Calculated properties

formula & space group & case & theory & remark & result & measured \\
\hline
Fe7Pt8Ni & Cmmm & -2% biaxial strain in the (001) plane & DFT (PBEsol) & - & longest Pt–neighbour distance in the first coordination sphere 2.723 Å; strain perpendicular to the (001) plane 1.479 % & - \\
Sn2SiGeS4Se4 & C2 & - & DFT (PBEsol) & - & effective mass of electrons 0.27 m0 & - \\
HfVCSi & R3m, #160 & - & LAK & - & density of states within about 0.2 eV of the Fermi energy 0.485 states/eV per atom; average Fermi velocity 3.872 10⁵ m/s; spin polarization around the Fermi energy 13.36 %; highest spin moment of any atom 0.810 μ_B & - \\
TiSnSi$_2$O$_8$ & Immm, #71 & - & MACE-MPA-0 (machine-learned potential) & - & B$_0$ 226 GPa & - \\
Nb3Ru3SnGeSi2 & Pm & - & DFT (PBEsol) & - & cell volume per atom 16.8 Å³/atom & - \\
NaIO2F2 & Cmcm & +2.4% biaxial strain in the (010) plane, other dimensions held & HSE06@PBE & - & calculated E$_g$^dir 6.022 eV & - \\
Hf$_2$TiSe$_6$ & Immm, #71 & - & MACE-MPA-0 (machine-learned potential) & doubtful: it relaxed to a cell whose proportions differ from the given one's by over 8% & ΔE$_f$ -0.89 eV/atom & - \\
scheelite-type KTcO4 & I41/a & at 9 GPa & r2SCAN meta-GGA & - & cell volume per atom 13.8 Å³/atom & KTcO4 (I41/a) at ambient pressure: volume 16.99 Å³/atom (diffraction) \\
Pb$_2$CoCdO$_4$ & P4/mmm, #123 & - & DFT (PBEsol) & doubtful & highest spin moment of any atom 1.667 μ_B & - \\
MgMnF4 & Cmmm & +1% uniaxial strain along [010] & RPBE & - & magnetization M 0.83 Bohr magnetons per atom & - \\
NiCuAl$_2$ & R3m, #160 & - & EAM (force field) & doubtful: it relaxed to a cell whose proportions differ from the given one's by over 8% & lowest zone-center optical phonon frequency (negative if imaginary) 83.60 cm^-1 & - \\
TiCo$_2$As$_{12}$ & C2/c, #15 & - & DFT (PBE) & - & cell volume per atom 18.5 Å³/atom & - \\
In3GaSe3S & P3m1 & - & DFT-LDA & doubtful: it includes the strain energy of another functional's geometry & ΔE$_f$ -0.51 eV/atom & - \\
MnP-type ZrTe & Pnma & +1% uniaxial strain along [100] & DFT (PBE) & - & longest Zr–neighbour distance in the first coordination sphere 3.247 Å; strain averaged over the two transverse directions -0.404 % & - \\
LiNbO3-type InFeO$_3$ & - & - & SevenNet-l3i5 (machine-learned potential) & not the ground state & arithmetic mean of the Voigt and Reuss shear moduli 60.90 GPa; VRH Young's modulus 162.6 GPa; elastic constant C$_{11}$ 275.6 GPa; elastic constant C$_{12}$ 146.4 GPa; elastic constant C$_{13}$ 113.4 GPa; elastic constant C$_{33}$ 205.7 GPa & - \\
Au8S & Immm & - & AM05 & - & density of states within about 0.2 eV of the Fermi energy 0.335 states/eV per atom & - \\